First-principles data

- Na3Fe5O9 in C2/c: HSE06 calculated smallest direct gap 3.68 eV
- BaCaTi<sub>2</sub>O<sub>6</sub> in Amm2, orthorhombic: HSE06 calculated smallest direct gap 3.97 eV
- Sr<sub>5</sub>Si<sub>2</sub>N<sub>6</sub> in C2/c, monoclinic: HSE06 calculated smallest direct gap 2.64 eV, calculated band gap including spin-orbit coupling 2.48 eV
- AgCuCdSiTe<sub>4</sub> in I-4, tetragonal: HSE06 calculated smallest direct gap 1.17 eV, calculated band gap including spin-orbit coupling 0.94 eV
- BaCu2SnS4 in P3121: HSE06 calculated smallest direct gap 1.61 eV; vs experimental value: band gap = 1.96 eV (powder, 295 K, diffuse reflectance)
- zircon-type LuVO<sub>4</sub> in I4<sub>1</sub>/amd, tetragonal: HSE06 calculated smallest direct gap 4.48 eV, calculated band gap including spin-orbit coupling 4.48 eV; vs experimental value: band gap = 3.87 eV (luminescence excitation spectra)
- BaAs2Se4 in P21/c: HSE06 calculated smallest direct gap 1.78 eV, calculated band gap including spin-orbit coupling 1.56 eV
- RbAgBi<sub>2</sub>O<sub>4</sub> in C2/m, monoclinic: HSE06 calculated smallest direct gap 3.11 eV, calculated band gap including spin-orbit coupling 2.89 eV
- HgTi(BO<sub>3</sub>)<sub>2</sub> in R-3, rhombohedral: HSE06 calculated smallest direct gap 4.09 eV, calculated band gap including spin-orbit coupling 3.72 eV
- BaAgP in P63/mmc: HSE06 calculated smallest direct gap 1.10 eV
- Bi<sub>2</sub>TeO<sub>6</sub> in Cmce, orthorhombic: HSE06 calculated smallest direct gap 2.90 eV, calculated band gap including spin-orbit coupling 2.85 eV
- YTiSbO<sub>6</sub> in P312, trigonal: HSE06 calculated smallest direct gap 4.78 eV
- LaBN<sub>2</sub> in P-1, triclinic: HSE06 calculated smallest direct gap 3.43 eV, calculated band gap including spin-orbit coupling 3.21 eV
- ordered CdTe<sub>0.75</sub>S<sub>0.25</sub> in Pmm2, orthorhombic: HSE06 calculated smallest direct gap 1.35 eV
- RbCd<sub>2</sub>Cl<sub>5</sub> in Cmcm, orthorhombic: HSE06 calculated smallest direct gap 4.34 eV
- Zn<sub>7</sub>Sb<sub>2</sub>O<sub>12</sub> in C2/c, monoclinic: r2SCAN calculated smallest direct gap 1.36 eV